## L12 TiPd3 in Pm-3m, +2.4% biaxial strain in the (111) plane
MEAM (force field) results
minimum optical phonon frequency ω_min at the Γ point (imaginary modes negative): 113.2 cm-1

## Sb2STe2 in No. 8
PET-OMAD-S+D3(BJ) (machine-learned potential) results
minimum optical phonon frequency ω_min at the Γ point (imaginary modes negative): 21.16 cm-1

## Cs3BiO4 in No. 44
mBJ results
effective mass of electrons: 1.19 mₑ

## Ta5Ga3 in No. 140, (110) in-plane biaxial strain of +0.8%
DFT-PBEsol results
average DOS within approximately ±0.4 eV of the Fermi level: 0.605 states/eV per atom
ΔE vs. the undeformed cell: 2.425 meV/atom
mean biaxial stress (tension positive): 2.978 GPa

## ZrMoSi in Pnma, +2% biaxial strain in the (100) plane, other dimensions held
DFT-PBEsol results
calculated band gap E_g: 0.0 eV

## ordered Ba0.25Ca0.75Se in No. 74
DFT-HSE06 results
E_form: -2.2 eV per atom

## 33R-SiC, (10-10) in-plane biaxial strain of +1.2%
DFT-r2SCAN results
harmonic average of the effective mass of holes over crystal directions: 0.669 mₑ
ΔE vs. the undeformed cell: 5.158 meV/atom
mean biaxial stress (tension positive): 6.642 GPa
measured: unstrained SiC (phase not stated): hole mass 1 m_e (mean value)

## Ge3Si2C in No. 156
GFN1-xTB (tight binding) results
average DOS within approximately ±0.4 eV of the Fermi level: 0.196 states/eV per atom

## TiAg2Al in No. 123, in the unit cell of TiCu2Al
DFT-r2SCAN results
minimum optical phonon frequency ω_min at the Γ point (imaginary modes negative): 138.8 cm-1

## Sc2Co3Al in P63/mmc
DFT-r2SCAN results
remark: doubtful: a missing or small moment may come from starting with too little spin, or none
volume per atom: 14 Å³ per atom

## RbLiPbF6 in P312, on the lattice of RbLiGeF6
evGW@r2SCAN results
calculated minimum direct band gap: 8.772 eV

## FeIr2Al3 in No. 123
MACE-MPA-0 (machine-learned potential) results
E_form: -0.8 eV per atom

## ZrTi2VC4 in No. 12, (001) in-plane biaxial strain of -2.4%
DFT (LDA) results
calculated band gap E_g: 0.0 eV

## Sr5Bi2OS in No. 123
DFT-HSE06 results
elastic modulus C33: 83.26 GPa
elastic modulus C44: 25.59 GPa
Poisson's ratio (Voigt–Reuss–Hill average): 0.222
aggregate compressional wave velocity V_P: 3.883 km/s
S-wave velocity of the polycrystalline material: 2.322 km/s
elastic Debye temperature θ_D: 242.1 K

## InGa6P7 in R3m
DFT-PBEsol results
volume per atom: 21 Å³ per atom

## PbSn5Te6 in No. 12
r2SCAN+rVV10 results
remark: doubtful: the gap is so narrow that the bands may be inverted
effective mass of electrons: 0.11 mₑ

## ZrS in No. 216
DFT-HSE06 results
average DOS within approximately ±0.2 eV of the Fermi level: 0.894 states/eV per atom
average v_F: 4.232 10⁵ m/s
ΔE (vs. P4/nmm phase): 586.0 meV/atom

## NbMo3Se7Te in P3m1, +2% biaxial strain in the (0001) plane, other dimensions held
DFT (LDA) results
remark: doubtful: the average over energy may be far from the value at the Fermi level itself, and can even change the other way
average DOS within approximately ±0.4 eV of the Fermi level: 0.254 states/eV per atom

## monoclinic CoGe
DFT-r2SCAN results
volume per atom: 13 Å³ per atom

## ZnTe in P6422
DFT-PBEsol results
effective mass of electrons: 0.05 mₑ
measured: ZnTe (F-43m): electron mass 0.13 m_e

## Y3ScGeBiSe2 in Pm
PET-OMat-S (machine-learned potential) results
E_form: -1.3 eV per atom

## Mn3Sn in No. 194, at 2 GPa
DFT-HSE06 results
average DOS within approximately ±0.2 eV of the Fermi level: 0.391 states/eV per atom
spin polarization around the Fermi energy: -29.80 %
largest atomic spin magnetic moment: 3.548 μB
measured: Mn3Sn (P63/mmc) at ambient pressure: ordered moment 3 μB (for Mn, by neutron diffraction)

## Co3Pd2 in No. 166, AFM stacking of FM (11-20) layers
DFT-PBEsol results
net magnetic moment μ: 0.0 μB/atom

## InTlBr6 in R-3
SevenNet-0 (machine-learned potential) results
Hill shear modulus: 6.54 GPa
Young's modulus E in the Hill approximation: 14.63 GPa
elastic modulus C11: 10.22 GPa
elastic modulus C12: -0.64 GPa
elastic modulus C13: 6.09 GPa
elastic modulus C33: 29.12 GPa

## BaCaSbBr in No. 166
DFT-r2SCAN results
effective mass of electrons: 0.68 mₑ

## V2Se5 in No. 59
HSE06+D3(BJ) results
E_form: -0.3 eV per atom

## GaSiP in No. 160
BLYP results
E_form: -0.3 eV per atom

## MnSnCl6 in P312
MACE-MPA-0 (machine-learned potential) results
remark: not the ground state
elastic modulus C44: 13.95 GPa
Poisson's ratio (Voigt–Reuss–Hill average): 0.279
aggregate compressional wave velocity V_P: 3.959 km/s
S-wave velocity of the polycrystalline material: 2.191 km/s
elastic Debye temperature θ_D: 249.1 K

## Sn5C4O in No. 71, (001) in-plane biaxial strain of -1.5%
DFT-r2SCAN results
longest C bond length in the first coordination shell: 2.524 Å
strain perpendicular to the (001) plane: 1.015 %

## ZrSeHBr in No. 160
r2SCAN+D3(BJ) results
volume per atom: 19 Å³ per atom

## VNi5 in F-43m
SevenNet-l3i5 (machine-learned potential) results
Hill shear modulus: 73.75 GPa
Young's modulus E in the Hill approximation: 194.2 GPa
elastic modulus C11: 262.8 GPa
elastic modulus C12: 133.3 GPa
elastic modulus C44: 80.44 GPa
Poisson's ratio (Voigt–Reuss–Hill average): 0.317

## C8H4N2S2 in No. 14, at 4 GPa
HSE06+D3(BJ) results
calculated minimum direct band gap: 3.526 eV
harmonic average of the effective mass of holes over crystal directions: 1.634 mₑ